Q: What does r²SCAN+rVV10 give for La₃Cd₂Sn₄ [C2/m, #12]?
A: The volume is 29 Å³/atom.

In the lab, C4H5NO3 (P212121) at ambient pressure shows a volume of 9.60 Å³/atom (295 K, diffraction).
Q: What does HSE06+D3 give for C4H5NO3 [P212121] (at 4 GPa)?
A: The volume is 8 Å³/atom.

Q: What does AM05 give for ordered Sn₀.₂₅Ge₀.₃₇₅Si₀.₃₇₅ [Amm2, #38]?
A: The volume is 25 Å³/atom.

Task: estimate the PBEsol result for Co₂PdSiO₄ [Fmm2, #42] (+1.5% isotropic strain within the (001) plane).
Answer: volume 11 Å³/atom

Q: What does PBEsol give for Ti₄Mn₂Rh₄Au₂Al₃Ga [Fmm2, #42] (ε_[010] = +3%, uniaxial)?
A: The volume is 14 Å³/atom.

Task: estimate the PBEsol result for Ca₂HgO₃ [Immm, #71].
Answer: volume 14 Å³/atom

Q: What does MACE-MPA-0 (machine-learned potential) give for CuTa₂O₆ [P4₂/mnm, #136]?
A: The volume is 12 Å³/atom.

Q: What does r²SCAN+D3(BJ) give for ZrV₃S₅Te₃ [P3m1, #156]?
A: The volume is 21 Å³/atom.

Task: estimate the GFN1-xTB (tight binding) result for Ni₅PdSi₃ [Amm2, #38].
Answer: volume 13 Å³/atom

Q: What does PBEsol give for Ti₂Pt₃Rh₃ [R-3m, #166]?
A: The volume is 14 Å³/atom.

Q: What does PBEsol give for Nb₃As₂ [P4/m, #83]?
A: The volume is 17 Å³/atom.

Task: estimate the rVV10 result for VW₄S₆Se₄ [P3m1, #156].
Answer: volume 20 Å³/atom